- cubic TaN: MS2 Poisson's ratio from the Hill-averaged bulk and shear moduli 0.354, longitudinal sound speed in the polycrystalline material 5.792 km/s, isotropic aggregate V$_{S}$ 2.753 km/s, θ$_{D}$ from elastic constants 420.6 K
- SnPbSi$_{3}$Ge$_{5}$ [P1, No. 1]: PET-OMat-S (machine-learned potential) enthalpy of formation 0.11 eV atom⁻¹
- B20 CoSi [P2$_{1}$3, No. 198], +1% biaxial strain in the (001) plane, other dimensions held: GFN1-xTB (tight binding) minimum optical phonon frequency ω$_{min}$ at the Γ point (imaginary modes negative) 158.2 cm⁻¹
- cubic PbZrO3 [Pm-3m]: AM05 (remark: doubtful: it includes the strain energy of another functional's geometry) total energy with respect to the Pnma structure 36.64 meV atom⁻¹
- Ga2TeSe [P-6m2], -1.6% uniaxial strain along [11-20]: PBE+D3(BJ) calculated E$_{g}$^dir 0.315 eV [experiment: GaTe0.5Se0.5 (alloy, monoclinic, C2/m): band gap 1.8 eV (nanostructure, photoluminescence)]
- CuPt-ordered GaP$_{0.5}$As$_{0.5}$, on the lattice of Al2PAs: PET-OMat-S (machine-learned potential) c$_{44}$ 37.92 GPa, Poisson's ratio from the Hill-averaged bulk and shear moduli 0.239, longitudinal sound speed in the polycrystalline material 5.201 km/s, isotropic aggregate V$_{S}$ 3.045 km/s, θ$_{D}$ from elastic constants 357.8 K
- Ta$_{2}$Nb$_{2}$C$_{3}$Si [R3m, No. 160], +0.75% uniaxial strain along [0001]: MACE-MPA-0 (machine-learned potential) average volume per atom 12.8 A^3/atom
- FeCo$_{5}$Pt$_{6}$ [Cmmm, No. 65], -1.5% biaxial strain in the (001) plane: MACE-MPA-0 (machine-learned potential) average volume per atom 13.4 A^3/atom
- SbVTe4, sheet, +3% uniaxial strain in its plane, at right angles to a shortest lattice vector, other dimensions held: DFT-PBE (remark: doubtful) energy relative to the unstrained structure 6.505 meV atom⁻¹
- W$_{2}$Mo$_{2}$S$_{7}$Se [P3m1, No. 156]: PBE+D3(BJ) average volume per atom 17.6 A^3/atom
- TaSi$_{2}$ [I4/mmm, No. 139]: DFT-PBE bulk modulus B$_{0}$ 180 GPa [experiment: TaSi2 (P6422): bulk modulus 192.5 GPa (295 K, resonant ultrasound spectroscopy)]
- monoclinic GaAlO$_{3}$, -2% biaxial strain in the (001) plane: PBE0@PBE calculated band-gap energy 6.10 eV [experiment: GaAlO3 (alloy, R-3c): band gap 6.45 eV (film, XPS energy-loss onset)]